Simulation summary

WC run on AgAuGa2Se4 [I-4], Sn substituting for Ga (SnGa) (site 2 of 2), 25% Sn substitution finished: theoretical gap between filled and empty levels = 0.000 eV
TPSSh run on stannite Cu2ZnSiTe4, As substituting for Zn (AsZn), 1 of 4 replaced finished: theoretical gap between filled and empty levels = 0.000 eV
GFN1-xTB (tight binding) run on SnSi7Ge8 [P-4m2], Al substituting for Si (site 3 of 4), 1 in 14 finished: theoretical gap between filled and empty levels = 0.000 eV
LDA run on tetradymite-type Sb2SeTe2, Au substituting for Sb (AuSb), 1 of 14 replaced finished: theoretical gap between filled and empty levels = 0.000 eV, theoretical widest gap near the Fermi level = 0.227 eV; vs experimental value: undoped Sb2SeTe2 (R-3m): band gap = 0.34 eV (296 K, optical transmission)
MS1 run on L12 Pd3Sn, Y substituting for Sn (YSn), 1 of 8 replaced finished: theoretical gap between filled and empty levels = 0.000 eV
mBEEF run on Sr6SiSn2 [P31m] (remark: doubtful: the k-points may have missed a band edge, or a crossing of bands) finished: theoretical gap between filled and empty levels = 0.026 eV
HSE06 run on CsSnSb [P3m1], Te substituting for Sb (TeSb), 1 of 9 replaced finished: theoretical gap between filled and empty levels = 0.000 eV
r2SCAN run on CdZn3Se2Te2 [P3m1], Sb substituting for Te (SbTe) (next to 3 Cd and 1 Zn), 12.5% Sb substitution (remark: doubtful: the moment doesn't fit the electron count, so bands are partly filled on this k-mesh) finished: theoretical gap between filled and empty levels = 0.000 eV
GW (G₀W₀@r2SCAN) run on YTiSi2O7 [C2] finished: theoretical gap between filled and empty levels = 3.414 eV
LDA run on 2H-WS2 [P6_3/mmc], Li substituting for W (LiW), 1 of 8 replaced finished: theoretical gap between filled and empty levels = 0.000 eV
r2SCAN0 run on CaAgRhH6 [F-43m], Na substituting for Ca, 1 in 8 finished: theoretical gap between filled and empty levels = 0.000 eV
r2SCAN0 run on ilmenite NiTiO3 [R-3], Nb substituting for Ti (NbTi), 1 of 8 replaced (remark: not the ground state) finished: theoretical gap between filled and empty levels = 0.000 eV, net spin moment of the cell = 15 μB, largest spin moment on one atom = 1.757 μB
PBEsol run on SrAl2P2 [P6_3/mmc], neutral Al-on-P antisite (AlP), 40 atoms/cell (remark: doubtful: the moment doesn't fit the electron count, so bands are partly filled on this k-mesh) finished: theoretical gap between filled and empty levels = 0.000 eV
HSE06 run on chalcopyrite AgInS2, Ir substituting for Ag (IrAg), 1 of 8 replaced finished: theoretical gap between filled and empty levels = 0.000 eV
HSE06 run on MgB4 [Pnma], As substituting for B (AsB) (6-fold site), 1 of 32 replaced finished: theoretical gap between filled and empty levels = 0.000 eV
PBEsol run on ErAl3B4O12 [R32], neutral B vacancy (site 2 of 2), 40-atom cell (remark: doubtful) finished: theoretical gap between filled and empty levels = 0.120 eV
PBEsol+D3(BJ) run on Ga5P2AsSb2 [C2], C substituting for P (CP) (site 1 of 2), 1 of 6 replaced finished: theoretical gap between filled and empty levels = 0.000 eV
HSE06 run on Ca3Ag8 [Im-3m], In substituting for Ag (6-fold site), 1 in 32 finished: theoretical gap between filled and empty levels = 0.000 eV
M11 run on Cd5S3Se2 [C2], Cu substituting for Cd (CuCd) (site 1 of 3), 1 of 15 replaced finished: theoretical gap between filled and empty levels = 5.734 eV, net spin moment of the cell = 1 μB, largest spin moment on one atom = 0.696 μB
HSE06 run on Zr4CoAg [P4/mcc], Nb substituting for Zr (NbZr), 1 of 16 replaced finished: theoretical gap between filled and empty levels = 0.000 eV
r2SCAN run on SnSiGe2 [Pm], neutral Ge-on-Sn antisite (GeSn) (next to 3 Ge and 1 Sn), 32 atoms/cell finished: theoretical gap between filled and empty levels = 0.000 eV
HSEsol run on In6AlSb7 [Cm], Pb substituting for In (PbIn) (site 4 of 6), 1 of 18 replaced finished: theoretical gap between filled and empty levels = 0.000 eV
HSE06 run on In5AlP5Sb [P3m1] finished: theoretical gap between filled and empty levels = 0.142 eV, theoretical widest gap near the Fermi level = 0.252 eV
HISS run on trirutile-type MgBi2O6 finished: theoretical gap between filled and empty levels = 2.319 eV